Calculated properties

compound & symmetry & system & observed & functional & remark & result \\
\hline
Ni₂Co₃Si₁₀ & No. 12 & (001) surface plane, 8.1-Å-thick slab & - & LDA & - & vacuum work function 5.09 eV \\
SnCdCu₂O₄ & No. 149 & neutral V_{O} (3-fold site), 24 atoms/cell & - & GGA-PBEsol & doubtful: the average over energy may be far from the value at the Fermi level itself, and can even change the other way & DOS within ~0.4 eV of E_F 0.166 states/eV per atom \\
beta-yttrium disilicate & No. 12 & - & - & SCAN & - & theoretical VBM–CBM gap 5.45 eV \\
tungsten mononitride & No. 186 & Ga_{W}, 1 in every 18 substituted & - & r²SCAN & - & DOS within ~0.4 eV of E_F 0.546 states/eV per atom \\
Fe3Al & Fm-3m & (110) surface, 4.0 Å film & - & r²SCAN & - & magnetic moment 1.88 μB per atom \\
Sn₂Cu₃Ag₃ & No. 6 & - & - & PET-OMAD-S (machine-learned potential) & - & arithmetic mean of the Voigt and Reuss shear moduli 28.87 GPa; Hill-averaged Young's modulus 79.04 GPa; Poisson's ratio from the Hill-averaged bulk and shear moduli 0.369 \\
S-phase Al₂CuMg & - & (001) surface plane, 14.2-Å-thick slab & - & r²SCAN & - & DOS within ~0.2 eV of E_F 0.324 states/eV per atom \\
AlY₂Si₂ & No. 12 & - & - & r²SCAN & - & unit-cell edge length a 7.016 Å; unit cell dimension b 8.750 Å; cell parameter along the c axis 4.077 Å \\
ordered Ta₀.₅Nb₀.₅P & No. 44 & - & - & GGA-PBE & - & arithmetic mean of the Voigt and Reuss shear moduli 113.3 GPa; Hill-averaged Young's modulus 285.4 GPa; Poisson's ratio from the Hill-averaged bulk and shear moduli 0.259; speed of sound (longitudinal, polycrystalline) 6.310 km s⁻¹; transverse elastic wave velocity in the polycrystal 3.599 km s⁻¹; Debye temperature (elastic) 473.2 K \\
ordered Sn₀.₅Si₀.₅O₂ & No. 65 & (010) surface plane, 12.9-Å-thick slab & - & PBE0@PBE & - & ionization potential (IP) 9.00 eV \\
B20 nickel monosilicide & No. 198 & Ge_{Si}, 12.5% Ge-doped & - & GGA-PBEsol & - & DOS within ~0.4 eV of E_F 0.370 states/eV per atom \\
cobalt disilicide & - & thin film exposing the (111) face, with a thickness of about 12 Å & - & GGA-PBE & - & unit-cell edge length a 3.798 Å; average nearest-neighbor distance ⟨d_NN⟩ 2.302 Å \\
SnCuNi₂ & No. 40 & (010) surface plane, 9.2-Å-thick slab & - & GGA-PBEsol & - & average nearest-neighbor distance ⟨d_NN⟩ 2.484 Å; slab thickness between the outermost nuclei 7.864 Å; shortest interatomic distance 2.386 Å \\
NiSbSe & No. 198 & - & - & r²SCAN & - & DOS within ~0.4 eV of E_F 0.431 states/eV per atom \\
RuNiSi4 & C2/m & (100) surface, 18.8 Å film & - & GGA-PBE & - & surface energy γ 1.18 J m⁻² \\
Zn2SeTe & P3m1 & (11-20) surface, 8.3 Å film & - & HSE06@PBE & - & CBM depth below vacuum 3.23 eV \\
InBP₂ & - & thin film exposing the (112̄0) face, about 7 Å thick, orientation given in the ordered crystal's axes, with antimony in place of the outermost phosphorus & - & HSE06+D3(BJ) & - & theoretical min. direct gap 1.093 eV \\
MoSe2 & - & sheet & - & GGA-PBE & - & average two-dimensional elastic modulus E_2D 103.7 N/m \\
ε-SnAg₃ & No. 59 & - & a = 4.78, b = 5.968, c = 5.184 Å (diffraction, on the paper's own axes), density 9.93 g/cm³ (Cu3Ti type (oP8)) & GGA-PBEsol & - & unit-cell edge length a 4.768 Å; unit cell dimension b 5.920 Å; cell parameter along the c axis 5.146 Å; D_calc 10.11 g/cc; average nearest-neighbor distance ⟨d_NN⟩ 2.921 Å; shortest interatomic distance 2.916 Å \\
In2AlPAs2 & Cm & - & - & GGA-PBE & - & electron effective mass 0.04 m₀ \\
Ru₃YB₂ & No. 191 & neutral V_{B}, 36 atoms/cell & - & r²SCAN & - & average outward breathing displacement of the defect's nearest neighbours 0.032 Å; maximum change in position of a host atom 0.136 Å \\
zinc-blende SiGe & F-43m & neutral Ge interstitial, 32-atom cell, Si-rich & - & r²SCAN & doubtful: it includes the strain energy of another functional's geometry & E_f 4.30 eV \\
Hg₂Mg₂SeTe₃ & No. 6 & - & - & r2SCAN+D3(BJ) & doubtful: it includes the strain energy of another functional's geometry & formation energy per atom -0.64 eV atom⁻¹ \\
ordered WS₀.₂₅Se₁.₇₅ & No. 156 & neutral V_{Se} (site 6 of 7), 36 atoms/cell & - & HSE06@PBE & doubtful & theoretical width of the largest electronic gap close to E_F 0.772 eV \\
Al₂Hf₅C₃ & No. 166 & Nb_{Hf} (site 3 of 3), 6.67% Nb-doped & - & GGA-PBEsol & - & DOS within ~0.4 eV of E_F 0.292 states/eV per atom \\
In4PAs2Sb & Amm2 & - & - & HSEsol & - & theoretical gap between the highest occupied and lowest unoccupied levels 0.025 eV \\
reidite (zirconium silicate) & - & vanadium at the zirconium position, 1 in every 4 substituted & - & GGA-PBEsol & - & M_tot per cell 1 μB; largest single-site spin moment (m_max) 0.868 μB \\
Al₅Cu₂PtCo₂ & No. 99 & neutral V_{Al} (site 1 of 5), 40 atoms/cell & - & GGA-PBEsol & - & average outward breathing displacement of the defect's nearest neighbours -0.067 Å; maximum change in position of a host atom 0.211 Å \\
MnFeCo & P3m1 & - & - & GGA-PBE & doubtful: it includes the strain energy of another functional's geometry & formation energy per atom 0.14 eV atom⁻¹ \\
Pt₃PdAs₈ & No. 148 & - & - & PET-OMAD-S (machine-learned potential) & - & compression modulus 136 GPa \\
CoPdNi4Si12 & Cmmm & - & - & PET-OMat-S (machine-learned potential) & - & formation energy per atom -0.35 eV atom⁻¹ \\
TaTiGe₂Si₂ & No. 22 & (110) surface plane, 6.3-Å-thick slab & - & LDA & - & vacuum work function 4.78 eV \\